DFT results

We ran DFT (PBE) on In2AlN3 [Imm2] and found that its frequency of the lowest Γ-point optical mode (negative values denote imaginary frequencies) is 104.0 cm⁻¹.
When InScO3 [Cm] is calculated with DFT (PBE), the lattice parameter a is 12.13 angstrom, the unit-cell parameter b is 3.253 angstrom, the lattice constant c is 6.894 angstrom, the D_calc is 5.298 g/cm3, the avg. NN distance rNN is 2.080 angstrom and the conventional unit-cell parameter β is 106.7 °.
We ran DFT (PBEsol) on AlInO3 [C2/m] and found that its average distance from the In site to its 6 nearest neighbors is 2.175 angstrom.
When LuYLa2O6 [P3m1] (-1% biaxial strain in the (0001) plane) is calculated with DFT (PBEsol), the volume is 14.2 Å³ per atom.
When LiAsF4 [C2/m] is calculated with PBE+D3(BJ) (remark: doubtful), the electron effective mass is 1.27 m0.
We ran r2SCAN meta-GGA on Sn4Pt [Ccce] and found that its volume is 24.0 Å³ per atom. In the lab, it shows a volume of 23.39 Å³/atom (diffraction).
We ran r2SCAN meta-GGA on Pb2ZrTiO6 [Amm2] (+2% uniaxial strain along [100]) and found that its computed min. direct gap is 2.584 eV.
When Al2YLaO6 [I-42m] is calculated with DFT (PBEsol), the directionally averaged hole effective mass (harmonic mean) is 1.054 m0.